According to HSE06@PBE, monoclinic SnGeSe2 (space group P21/m, No. 11) has a calculated band gap of 0.99 eV.

At the GLLB-SC level, a 2D sheet of rhombohedral InSe (space group R3m, No. 160) (3-layer) shows a calculated band gap of 1.57 eV. Experiment gives InSe (gamma, layered, R3m) an optical gap of 1.9 eV (few layers, 2 layers, photoluminescence).

According to DFT (PBEsol), tetragonal LiGe(001) (space group I41/amd, No. 141) (22.9 Å thick) has a calculated band gap of 0.00 eV.

At the HSE06@PBE level, monoclinic Ge2SSe (space group P21/m, No. 11) shows a calculated band gap of 1.42 eV. Experiment gives Ge2SSe (alloy, Pnma) a band gap of 1.28 eV (optical absorption).

At the HSE06@PBE level, trigonal InAlN2(11-20) (space group P3m1, No. 156) (6.6 Å thick) shows a calculated band gap of 2.19 eV. As measured, Al0.5In0.5N (alloy, wurtzite, P63mc) has an optical gap of 2.56 eV (film, sputtered on sapphire, degenerate n-type 10^20-10^21 cm-3, Burstein-Moss shifted).

At the r2SCAN meta-GGA level, tetragonal VTaO4 (space group I-4m2, No. 119) shows a calculated band gap of 0.00 eV.

According to rVV10, a 2D sheet of trigonal Ge2Al2Se5 (space group P-3m1, No. 164) (1L) has a calculated band gap of 0.23 eV.

At the PBE+D3(BJ) level, hexagonal Sr2Ag2AsPb(11-20) (space group P-6m2, No. 187) (9.4 Å thick) shows a calculated band gap of 0.00 eV.